Calculated properties

With HSE06, we obtain for Mg2ZnO3 in Cmc21 a net magnetic moment of 0.0 μB/atom.

With r²SCAN, we obtain for In$_{3}$AsSe$_{6}$ in P$\bar{1}$, No. 2 a density of 5.23 g/cm³, an energy above competing phases of 39 meV/atom and a cohesive energy of 3.04 eV/atom.

Calculations on YMgCo2Ni2 in Imm2 with PBEsol yield a calculated band gap of 0.0 eV.

Calculations on a (310)-oriented Zr$_{3}$Si$_{2}$ surface in P4/mbm, No. 127 with r2SCAN+rVV10 yield a surface energy of 2.4 J/m2.

Calculations on MnNa$_{2}$SiO$_{4}$ in Pc, No. 7 with r2SCAN+U yield a density of 3.06 g/cm³ and an energy above competing phases of -14 meV/atom.

Calculations on ordered Cd$_{0.5}$Zn$_{0.5}$Se in P$\bar{4}$m2, No. 115 with DD-RSH-CAM with spin-orbit coupling yield a calculated band gap of 2.2 eV. Experimentally, Cd0.5Zn0.5Se (alloy, F-43m) has a band gap of 2.1 eV (experimental value quoted from Adachi's 2009 compilation).

Calculations on Hf3Co8Cu in Cmcm with r²SCAN yield a root-mean-square Fermi velocity of 2.18 10⁵ m/s, a plasma frequency along a of 2.64 eV, a plasma frequency along b of 2.15 eV and a plasma frequency along c of 2.80 eV.

With r²SCAN, we obtain for a (11$\bar{2}$0)-oriented Sn$_{6}$Fe$_{6}$Sc surface in P6/mmm, No. 191 a work function of 4.0 eV.

Calculations on beta-Y2Si2O7 in C2/m with r2SCAN (on a learned potential's structures, which DFT didn't relax again where its forces were small, with any size correction from that potential's own relaxations) yield a migration barrier for interstitial Cu along the easiest path of 0.395 eV.

With a learned potential, on slabs that it relaxed and DFT didn't, we obtain for MoBiO$_{4}$ in P$\bar{1}$, No. 2 a mean surface energy of the equilibrium shape, from slabs that a learned potential relaxed and DFT didn't of 0.58 J/m², a share of the equilibrium shape on its main form of face, from slabs that a learned potential relaxed and DFT didn't of 14 %, a flatness of the equilibrium shape, from slabs that a learned potential relaxed and DFT didn't of 1.09, an elongation of the equilibrium shape, from slabs that a learned potential relaxed and DFT didn't of 1.13 and a sphericity of the equilibrium shape, from slabs that a learned potential relaxed and DFT didn't of 0.946.

Calculations on PbCs$_{2}$Te$_{2}$ in P2$_{1}$/c, No. 14 with r²SCAN yield a formation energy of -1.0 eV/atom.

Calculations on Mg2Ir5B2As in P4/mbm with r²SCAN yield a formation energy of -0.5 eV/atom.